Simulation summary

r2SCAN meta-GGA gives InGaP2 (P3m1) (+4.5% biaxial strain in the (0001) plane) a volume of 24.6 Å³/atom.

PET-OMat-S (machine-learned potential) gives Fe2PI (P-6m2) a shear modulus (Hill average) of 23.04 GPa, a Young's modulus (Hill average) of 60.54 GPa, an elastic constant C11 of 93.43 GPa, an elastic constant C12 of 31.48 GPa, an elastic constant C13 of 29.05 GPa and an elastic constant C33 of 124.4 GPa.

MS2 predicts that In2GaAlP4 (P3m1) has a calculated band gap of 1.09 eV. Experiment gives Al0.25Ga0.25In0.5P (alloy, F-43m) a band gap of 2.25 eV (disordered alloy, at direct-indirect crossover composition).

PET-OMat-S (machine-learned potential) gives YBiSbO4Br (I4/mmm) (+0.75% (001) biaxial strain) a volume of 17.4 Å³/atom.

LAK gives PbSnSSe (R3m) (remark: doubtful: it relaxed to a cell whose proportions differ from the given one's by over 8%) a volume of 30.6 Å³/atom.

GGA-PBE gives AuAlO2 (R-3m) (at 3 gigapascals) (remark: doubtful) a density of states within about 0.2 eV of the Fermi level of 0.049 states/eV per atom.

r2SCAN+D3(BJ) predicts that Mo2VReS8 (Pmm2) (-2.4% biaxial strain in the (010) plane) has a lattice constant a of 3.107 Å, a lattice constant b of 11.97 Å, a lattice constant c of 5.357 Å, a density of 5.715 g/cm³, a mean distance to the nearest neighbour of 2.354 Å and a shortest distance from Mo to its first shell of neighbours of 2.365 Å.

r2SCAN meta-GGA gives 1H-CaAlSi (+0.5% (0001) biaxial strain) a volume of 22.6 Å³/atom.

SevenNet-l3i5 (machine-learned potential) predicts that rock salt lanthanum monotelluride has a shear modulus (Hill average) of 13.48 GPa, a Young's modulus (Hill average) of 37.26 GPa, an elastic constant C11 of 128.2 GPa, an elastic constant C12 of 15.08 GPa, an elastic constant C44 of 1.94 GPa and a Poisson's ratio (Hill average) of 0.382.

DFT-LDA predicts that TaSbSe5 (I4mm) (remark: doubtful: it includes the strain energy of another functional's geometry) has a formation energy of 0.16 eV/atom.

MACE-MPA-0 (machine-learned potential) predicts that CdSnSe2 (P4mm) (remark: doubtful: it includes the strain energy of another functional's geometry) has a formation energy of -0.26 eV/atom.

GGA-PBEsol gives Ga5BN3P3 (Cm) a volume of 14.2 Å³/atom.

GGA-PBE gives Ca2AsH (P4/mmm) (remark: doubtful: the gap is so narrow that the bands may be crossed or inverted) a calculated smallest direct gap of 0.479 eV.

GGA-PBE gives Ru2CoPtSi8 (P2/m) (remark: doubtful: it includes the strain energy of another functional's geometry) a formation energy of -0.35 eV/atom.

GGA-PBEsol gives antiperovskite Fe3GaC (treated as non-magnetic) a density of states within about 0.4 eV of the Fermi level of 1.336 states/eV per atom and an energy relative to the ferromagnetic start of 45.17 meV per Fe atom.

PBE+D3(BJ) predicts that GeSiC2 (P-6m2) (-0.5% strain applied along the [0001] axis) has a lattice constant a of 3.161 Å, a lattice constant c of 6.655 Å, a density of 3.597 g/cm³, a mean distance to the nearest neighbour of 1.825 Å, a shortest distance from Si to its first shell of neighbours of 1.825 Å and a longest distance from Si to its first shell of neighbours of 1.825 Å.

GGA-PBE gives t-zirconium oxide a calculated band gap of 4.05 eV. In experiments on it, the band gap is 5.8 eV (tetragonal).

SevenNet-0 (machine-learned potential) predicts that Sn3Ge8Si3 (Cm) has a formation energy of 0.05 eV/atom.

GGA-PBEsol predicts that TaSb2BiO10 (Amm2) has a hole mass (harmonic mean over directions) of 3.023 m_e.

GGA-PBE predicts that MnO (C2/m) has a net magnetic moment of 1.80 μB/atom.

PET-OMAD-S (machine-learned potential) gives NbSiC2 (P6_3mc) (remark: without LO-TO splitting) a highest zone-center phonon frequency of 717 cm-1.

GGA-PBEsol gives Ga2Al4As3Sb3 (Cm) a mean electron effective mass of 0.07 m_e.

r2SCAN meta-GGA gives Sc3AlN4 (Pmmm) (+1.5% (100) biaxial strain) (remark: without LO-TO splitting) a highest zone-center phonon frequency of 688 cm-1.

GGA-PBE predicts that a sheet of MnBiSbTe4 (+3.6% biaxial strain in its plane) has an electron affinity of 4.53 eV.

GGA-PBEsol gives ZnCo2Ge (Fm-3m) a net magnetic moment of 0.05 μB/atom.

PBE0 predicts that In4AlP5 (R3m) has a calculated smallest direct gap of 2.427 eV. As measured, Al0.2In0.8P (P63mc) has a band gap of 1.8 eV (nanostructure, 300 K, broad cathodoluminescence peak assigned to the shell).

GGA-PBE gives Tm3Mn2C6 (P6_3/m) a volume of 12.4 Å³/atom.

r2SCAN meta-GGA predicts that CsCl-type InRh (Pm-3m) has a volume of 16.5 Å³/atom. As measured, it has a volume of 16.32 Å³/atom (diffraction).

PET-OMAD-S (machine-learned potential) gives CuSbS2 (C2/c) a shear modulus (Hill average) of 16.01 GPa, a Young's modulus (Hill average) of 42.67 GPa, a Poisson's ratio (Hill average) of 0.333, a longitudinal speed of sound in a polycrystal of 3.505 km/s, a transverse speed of sound in a polycrystal of 1.755 km/s and an elastic Debye temperature of 216.2 K. Experiment gives CuSbS2 (Pnma) a longitudinal speed of sound of 3.13 km/s (single crystal, ultrasound).

RPBE gives CoNi2Si6 (I4/mmm) (strained +4.5% in shear between [001] and [100]) a density of states within about 0.2 eV of the Fermi level of 0.175 states/eV per atom.

GGA-PBEsol gives HfZr3O8 (I-42m) a volume of 11.0 Å³/atom.

MACE-MPA-0 (machine-learned potential) gives InGaSb2 (P3m1) a volume of 32.9 Å³/atom.